First-principles data

With DFT (r2SCAN), we obtain for V3SrO8 (Cm, #8) a crystal density of 4.17 g/cm³, a decomposition energy ΔEd (compound minus competing phases) of 88 meV atom⁻¹ and a cohesive energy of 5.91 eV atom⁻¹.
With derived from r2SCAN and from the RPA on the volume (on r2SCAN's orbitals), we obtain for Li2GeO3 (Cmc21) a contraction due to the RPA correction of 0.2 %.
Calculations on GaLaTe2 (R-3m, #166) (light: 638, lifetime: 1, gap: HSE06, bands: semilocal) with AMSET (on r2SCAN's bands) yield an electron mobility (μe) of the cell's absorber of 27.0 cm2/V·s and a hole mobility in the cell of 103.1 cm2/V·s.
Calculations on MnTbO4 (I4_1/amd, #141) with r2SCAN+U (remark: 4f levels left out) yield a calculated Eg (direct) of 1.87 eV.
With DFT (r2SCAN), we obtain for the (21-30) surface of WZ GaAs a surface energy per unit area of 0.64 J/m2. As measured, GaAs (F-43m) has a surface energy of 0.87 J/m² ((110) face, fracture energy, fracture experiments).
Calculations on the (100) surface of Cd4TeSe3 (Pmm2, #25) with r2SCAN+rVV10 yield a surface energy per unit area of 0.44 J/m2.
Calculations on the (221) surface of InTi3O (Pm-3m, #221) with DFT (r2SCAN) yield a surface energy per unit area of 1.60 J/m2.
Calculations on Cu4Sr3Ge4 (Immm, #71) with DFT (r2SCAN) yield a magnetic moment per atom of 0.00 μB per atom.
With DFT (r2SCAN), we obtain for Zr8Bi (I4/mmm) a crystal density of 7.42 g/cm³, a decomposition energy ΔEd (compound minus competing phases) of 41 meV atom⁻¹, a cohesive energy of 5.41 eV atom⁻¹ and a density of states at the Fermi level of 1.12 per eV per atom.
With hybrid DFT (HSE06), we obtain for ZnMgO2 (Pna2_1, #33) a calculated Eg (direct) of 3.87 eV, a crystal density of 4.26 g/cm³ and a decomposition energy ΔEd (compound minus competing phases) of 40 meV atom⁻¹. In experiments on ZnMgO2 (alloy, P63mc), the band gap is 4.5 eV (film).
Calculations on C6O2F4 (P2_1/c, #14) with derived from diffusion Monte Carlo on cohesion (with LDA's fixed nodes) and from the RPA on formation and cohesion (on r2SCAN's orbitals) yield an amount by which the random phase approximation underestimates the cohesive energy of 0.37 eV atom⁻¹.
Calculations on the (110) surface of Cu2V2O7 (Fdd2) with DFT (r2SCAN) yield a surface energy per unit area of 0.49 J/m2.